crystal; space group; case; method; remark; result; measured
VCr₃Si₄; R3, rhombohedral; +0.8% isotropic strain within the (0001) plane; PET-OMat-S (machine-learned potential); -; atomic volume 12.5 Å³/atom; -
Hf₃Si₃N₈; P6̄, hexagonal; -; DFT-PBEsol; -; ΔEf -1.21 eV/atom; -
ordered Sn₀.₁₂₅Si₀.₈₇₅; Amm2, orthorhombic; -; LAK; -; atomic volume 22.2 Å³/atom; -
Li₃AgCl₃Br; I4mm, tetragonal; uniaxially strained by -1% along [110]; HSE06@PBE; -; computed Eg (direct) 4.785 eV; -
Ta₃VSe₈; -; free-standing 2D crystal; DFT-PBE; -; "average DOS within approximately ±0.2 eV of the Fermi level 0.390 states/eV per atom; electron spin polarization in an energy window around EF -14.66 %"; -
Rb₄PtNiH₄; P4/mmm, tetragonal; -; MACE-MPA-0 (machine-learned potential); -; atomic volume 23.9 Å³/atom; -
Ba₂ZrSnO₆; P4/mmm, tetragonal; uniaxially strained by +1% along [110]; DFT-PBEsol; -; atomic volume 14.4 Å³/atom; -
barium hydride (BaH₂); Fm3̄m, cubic; -; HSEsol; -; computed band gap 2.04 eV; -
MgSiAs2; Pna21; -; PBE+D3; doubtful: it includes the strain energy of another functional's geometry; ΔEf -0.34 eV/atom; -
NiPd2In; F-43m; at 6 GPa; PBE+D2; -; atomic volume 14.7 Å³/atom; -
Nb₃TaCN₃; Pmm2, orthorhombic; -; PET-OMat-S (machine-learned potential); without LO-TO splitting; highest-frequency Γ mode without LO–TO splitting 648 cm-1; -
ordered In₀.₅Ga₀.₅N; P3m1, trigonal; -; PET-MAD-S 1.6 (machine-learned potential); without LO-TO splitting; highest-frequency Γ mode without LO–TO splitting 660 cm-1; -
zirconium disulfide (ZrS₂); P3̄m1, trigonal; -; r2SCAN+rVV10; -; computed band gap 1.16 eV; band gap 1.68 eV (1T)
Sr₂TiSnO₆; P4/mmm, tetragonal; -; WC; doubtful: it includes the strain energy of another functional's geometry; ΔEf -2.84 eV/atom; -
wurtzite InN; P63mc; -0.75% biaxial strain in the (10-10) plane; DFT-PBE; -; atomic volume 15.9 Å³/atom; unstrained InN (P63mc): volume 15.39 Å³/atom (diffraction)
TiCrC₂; R3̄m, rhombohedral; uniaxially strained by -2.4% along [0001]; PET-OMat-S (machine-learned potential); -; lowest q = 0 optical phonon frequency ν_opt (minus sign if imaginary) 153.1 cm-1; -